Volume: calculated and measured

α-GeS (Pnma): calculated: PET-OMAD-S (machine-learned potential) 19.67 Å³/atom; LDA 19.11 Å³/atom; GGA-PBEsol 19.57 Å³/atom; revTPSS 18.67 Å³/atom | experiment: 20.48 Å³/atom (diffraction); 20.54 Å³/atom (diffraction)
Sn4SI6 (C2/m): calculated: r2SCAN+rVV10 35.82 Å³/atom | experiment: 35.67 Å³/atom (diffraction)
C36 TiCr2: calculated: r²SCAN 13.24 Å³/atom | experiment: 14.05 Å³/atom (diffraction)
Sc11Ir4 (Fm-3m): calculated: r²SCAN 19.83 Å³/atom | experiment: 19.83 Å³/atom (diffraction)
δ-NbH2: calculated: PET-OMat-S (machine-learned potential) 8.002 Å³/atom; LDA 7.562 Å³/atom; r²SCAN 7.83 Å³/atom; revPBE 7.927 Å³/atom; GGA-PBEsol 7.668 Å³/atom; GGA-PBE 7.881 Å³/atom; WC 7.75 Å³/atom; r2SCAN+rVV10 7.78 Å³/atom | experiment: 7.92 Å³/atom (diffraction)
C6H2O2Cl2 (P21/c): calculated: r2SCAN+D4 13.05 Å³/atom | experiment: 13.34 Å³/atom (90 K, diffraction)
LiCaP3O9 (P-1): calculated: r²SCAN 11.85 Å³/atom; r2SCAN+rVV10 11.57 Å³/atom | experiment: 11.76 Å³/atom (296 K, diffraction)
C9H9CuIN3 (P-1): calculated: r2SCAN+rVV10 10.93 Å³/atom | experiment: 11.33 Å³/atom (100 K, diffraction)